Simulation summary

When CsRb2As in Fm-3m is calculated with diffusion Monte Carlo on cohesion (with LDA's fixed nodes), the E_coh (DMC) is 1.74 eV/atom. Measurements on Sc2O3 (Ia-3) find a cohesive energy of 7.03 eV per atom (with the zero-point motion left in, extrapolated to 0 K, from enthalpies of formation and atomisation). When Sc2O3 in R-3c is calculated with diffusion Monte Carlo on cohesion (with LDA's fixed nodes), the E_coh (DMC) is 7.05 eV/atom. When Be4P2S in P42/nmc is calculated with diffusion Monte Carlo on cohesion (with LDA's fixed nodes), the E_coh (DMC) is 3.89 eV/atom. Experiment gives SiS2 (Ibam) a cohesive energy of 4.21 eV per atom (heats of formation). We ran diffusion Monte Carlo on cohesion (with LDA's fixed nodes) on tetragonal SiS2 and found that its E_coh (DMC) is 4.28 eV/atom.